First-principles data

Compound  Space group  System  observed  Functional  Remark  Result
spinel CdY2Se4  Fd-3m  -  -  revPBE  -  theoretical smallest valence-to-conduction band gap at the same k-point 0.698 eV
HfMoO5  C2/m  -  -  PET-OMat-S (machine-learned potential)  -  minimum optical phonon frequency ω_min at the Γ point (imaginary modes negative) 52.83 cm-1
Ta2O5  C2/m  under biaxial strain of +2% in the (100) plane  -  optB86b-vdW  -  harmonic average of the effective mass of holes over crystal directions 1.317 m0
ScTaO4  Cmmm  -  -  GW (G0W0@PBE)  -  theoretical smallest valence-to-conduction band gap at the same k-point 4.091 eV
LiCNi3  Pm-3m  on the lattice of MgCNi3  -  WC  -  density of states within about 0.2 eV of the Fermi energy 1.032 states/eV per atom; largest atomic spin magnetic moment 0.000 μ_B
ZrFe2C  Fm-3m  -  -  DFT (PBEsol)  -  mass density 8.197 g/cc; average distance from each atom to its closest neighbor 2.418 Å; length of lattice vector a 5.585 Å; mean distance d_avg of the 8 nearest atoms from the Zr site 2.418 Å
TiMo3CN3  P3m1  -  -  DFT (PBEsol)  -  density of states within about 0.2 eV of the Fermi energy 0.306 states/eV per atom
CdS  P6_3mc  -  CdS (hexagonal, P63mc): shear modulus = 15 GPa (polycrystal, 293 K), Young's modulus = 42 GPa (293 K, polycrystal average from single-crystal data)  r2SCAN meta-GGA  -  arithmetic mean of the Voigt and Reuss shear moduli 17.00 GPa; Hill-averaged Young's modulus 46.64 GPa; single-crystal elastic constant C11 84.92 GPa; single-crystal elastic constant C12 52.74 GPa; single-crystal elastic constant C13 43.73 GPa
hexagonal TiB2  -  -  shear modulus = 263 GPa (isotropic average), Young's modulus = 530 GPa (powder, reinforcement particulate), C11 = 690 GPa (hexagonal, single crystal, 298 K), C12 = 48.98 GPa (single crystal, 300 K), C13 = 99 GPa (hexagonal)  rev-vdW-DF2  -  density of states within about 0.2 eV of the Fermi energy 0.142 states/eV per atom; arithmetic mean of the Voigt and Reuss shear moduli 259.3 GPa; Hill-averaged Young's modulus 581.1 GPa; single-crystal elastic constant C11 652.9 GPa; single-crystal elastic constant C12 66.83 GPa; single-crystal elastic constant C13 105.6 GPa
Heusler ZnCo2Ge  -  P = 8 GPa  ZnCo2Ge (MnCu2Al type, Fm-3m) at ambient pressure: a = 5.74 Å  DFT (PBEsol)  -  length of lattice vector a 5.592 Å; mass density 9.719 g/cc; average distance from each atom to its closest neighbor 2.421 Å; mean distance d_avg of the 8 nearest atoms from the Zn site 2.421 Å
HfTi2Fe  P4/mmm  -  -  DFT (PBE)  -  theoretical bandgap energy 0.00 eV
Pb3ZnS4  R-3m  -  -  DFT (PBEsol)  -  mass density 7.366 g/cc; average distance from each atom to its closest neighbor 2.807 Å; length of lattice vector a 4.001 Å; unit-cell parameter c 39.76 Å; mean distance d_avg of the 6 nearest atoms from the S site 2.849 Å
YNbO4  P-4m2  -  -  DFT (PBEsol)  -  minimum optical phonon frequency ω_min at the Γ point (imaginary modes negative) -191.6 cm-1; average high-frequency dielectric constant 6.691
In3GaN4  P3m1  under biaxial strain of +1% in the (0001) plane  -  GFN1-xTB (tight binding)  -  energy difference ΔE with respect to the unstrained lattice 1.405 meV per atom; mean biaxial stress (tension positive) 1.380 GPa
MoWCo6  P-6m2  -  -  PET-OMat-S (machine-learned potential)  -  single-crystal elastic constant C44 115.9 GPa
CdSiTe2  P-6m2  -  -  DFT-LDA  -  atomic volume 29.7 A^3/atom
HfTaC2  P2/m  -  -  MACE-MPA-0 (machine-learned potential)  -  K0 335 GPa
delafossite CuScO2  R-3m  -  optical gap = 3.88 eV (3-layer polytype, powder, UV-vis absorption spectra)  HSE06 hybrid DFT  -  theoretical smallest valence-to-conduction band gap at the same k-point 3.652 eV
Pb2Cd4Se3Te3  P3m1  -  -  PET-OMAD-S (machine-learned potential)  -  ΔEf -0.35 eV/atom
Ga2PAs  Pmn2_1  -  -  r2SCAN meta-GGA  doubtful  average electron effective mass 0.09 m0
Ga3PAs2  Cm  +2% uniaxial strain along [010]  -  DFT (PBE)  -  atomic volume 23.0 A^3/atom
cubic CaRuO3  Pm-3m  on the lattice of SrRuO3  -  DFT (PBEsol)  -  density of states within about 0.2 eV of the Fermi energy 0.525 states/eV per atom; spin polarisation in the vicinity of the Fermi level 6.99 %
SiSn  P63mc  -  -  r2SCAN meta-GGA  doubtful: it includes the strain energy of another functional's geometry  ΔEf 0.17 eV/atom
CdZn5S6  Amm2  -  -  SevenNet-0+D3(BJ) (machine-learned potential)  -  ΔEf -0.52 eV/atom
ZrHf2TaSi8  C222  -  -  WC  -  density of states within about 0.4 eV of the Fermi energy 0.261 states/eV per atom
InSc2N3  Immm  -  -  PBE0  -  theoretical smallest valence-to-conduction band gap at the same k-point 3.587 eV
Au2O3  Fdd2  P = 2 GPa  -  DFT (PBEsol)  -  maximum first-shell O–neighbour separation r_max 2.055 Å; relative volume change -2.119 %
Na4SrS2F2  P4/mmm  -  -  PBE+D4  -  atomic volume 27.3 A^3/atom
cubic RbGeBr3  Pm-3m  -  -  DFT-LDA  without LO-TO splitting  highest Γ-point phonon frequency 93 cm-1
Pb3HfTi2O9  Cmmm  -  -  DFT (PBEsol)  -  average electron effective mass 0.72 m0
PbSrHfTiO6  F-43m  -  -  DFT (PBEsol)  doubtful  harmonic average of the effective mass of holes over crystal directions 1.434 m0
B1 MgSe  -  ε_[110] = +1.5%, uniaxial  unstrained MgSe (zinc blende, F-43m): band gap = 4.05 eV (300 K)  HSE06@PBE  -  theoretical bandgap energy 2.51 eV